First-principles data

With DFT (PBEsol), we obtain for ZrRu2Si2 (I4/mmm) a volume of 15 Å³/atom.
Calculations on NaLiB2C2 (P-3m1) (superlattice, 1/1 stacking) with r2SCAN meta-GGA yield a volume of 8 Å³/atom.
Calculations on Rh5Pb (Cmmm) with r2SCAN meta-GGA yield a volume of 15 Å³/atom.
Calculations on Sc4Au2ZnAl (R-3m) with r2SCAN meta-GGA yield a volume of 19 Å³/atom.
With DFT (PBEsol), we obtain for PtMn2Ni2 (P4/m) (superlattice, 1/1 stacking) a volume of 12 Å³/atom.
Calculations on Nb6TeS (F4132) (2 + 2 superlattice) with PET-OMAD-S (machine-learned potential) yield a volume of 17 Å³/atom.
Calculations on Cr2CN (P-6m2) (superlattice, 1/1 stacking) with PET-OMat-S (machine-learned potential) yield a volume of 8 Å³/atom.
With vdW-DF3-opt1, we obtain for NiAgIn4 (P4/mbm) (2 + 2 superlattice) a volume of 20 Å³/atom.
Calculations on Ag2SnAsP (P2/m) (1 + 1 superlattice) with r2SCAN meta-GGA yield a volume of 21 Å³/atom.
With DFT (PBEsol), we obtain for Ti2SeS (P-6m2) (superlattice, 2/2 stacking) a volume of 15 Å³/atom.
With DFT (PBEsol), we obtain for CoPdMnNi (R3m) (superlattice, 1/1 stacking) (remark: doubtful) a volume of 12 Å³/atom.
With DFT (PBEsol), we obtain for silicon carbide (Cmmm) a volume of 15 Å³/atom. In the lab, SiC (R3m) shows a volume of 10.33 Å³/atom (diffraction).
Calculations on HfNiCuAl (P-3m1) with PET-OMat-S (machine-learned potential) yield a volume of 15 Å³/atom.
With SevenNet-l3i5 (machine-learned potential), we obtain for Pt2InGaSi2 (P-4m2) (superlattice, 1/1 stacking) a volume of 18 Å³/atom.
Calculations on Pt3PdCoNiSi6 (Pm) with DFT (PBEsol) yield a volume of 13 Å³/atom.
With HSE06 hybrid DFT, we obtain for CsKCAs2 (Cm) (superlattice, 3/3 stacking) a volume of 37 Å³/atom.